the W-Ru compound WRu (space group P4/mmm) was studied in PBE+SOC, where its N(E) within ~0.2 eV of EF equals 1.027 states/eV per atom and its average electron speed at the Fermi level equals 5.678 10⁵ m/s.
ZrSnSi₈C₁₀ (space group R3m) was studied in PET-MAD-S 1.6 (machine-learned potential), where its cell volume per atom equals 11.5 Å3/atom.
Hf3TiO8 (space group Pmm2) was studied in r2SCAN, where its harmonic average of the effective mass of holes over crystal directions equals 1.557 m_e.
Within PBE, berlinite AlPO₄ (space group P3₂21) (at 5 GPa) is found to have a calculated direct gap Eg,dir of 5.986 eV.
alpha-PbO (space group P4/nmm) (-1.5% biaxial strain in the (001) plane) was studied in GW (G0W0 from PBE), where its calculated band gap equals 1.68 eV. Experiment gives unstrained PbO (tetragonal alpha-PbO (litharge), P4/nmm) a band gap of 1.8 eV (single crystal, reflectivity).
the Fe-Co-Mn-Ni compound FeCoMnNi (space group Pmmm) was studied in PBEsol, where its N(E) within ~0.2 eV of EF equals 1.399 states/eV per atom, its spin polarisation of the electronic states near the Fermi level equals 37.75 % and its highest spin moment of any atom equals 1.649 μ_B.
lead titanium nitride (PbTiN₂) (space group R-3m) was studied in PBEsol, where its N(E) within ~0.2 eV of EF equals 0.151 states/eV per atom and its average electron speed at the Fermi level equals 3.197 10⁵ m/s.
ordered Cd₀.₅Zn₀.₅Se (space group P-4m2) was studied in LDA, where its C33 equals 85.71 GPa, its C44 equals 31.57 GPa, its Hill-averaged Poisson ratio equals 0.344, its polycrystalline longitudinal sound velocity equals 4.055 km s⁻¹, its transverse elastic wave velocity in the polycrystal equals 1.977 km s⁻¹ and its θD^el equals 228.9 K.
ordered Sn₁.₅Si₀.₅C (space group P3m1) (+2.4% biaxial strain in the (0001) plane, other dimensions held) was studied in LDA, where its N(E) within ~0.2 eV of EF equals 0.330 states/eV per atom.
Li2O (space group Fm-3m) was studied in PBE+D3, where its calculated band gap equals 5.00 eV. In the lab, it shows a band gap of 8.0 eV.
lanthanum nickel germanide (LaNi₂Ge₂) (space group I4/mmm) was studied in MACE-MPA-0 (machine-learned potential), where its cell volume per atom equals 17.5 Å3/atom.
SrCdAsCl (space group Pmm2) was studied in PBEsol, where its crystallographic density Dx equals 4.988 g/cm^3, its average distance from each atom to its closest neighbor equals 2.870 Å, its lattice parameter along the a axis equals 4.093 Å, its lattice constant b equals 6.253 Å, its c-axis length equals 4.037 Å and its ⟨dNN⟩ (Cl site, 4-fold coordination) equals 2.875 Å.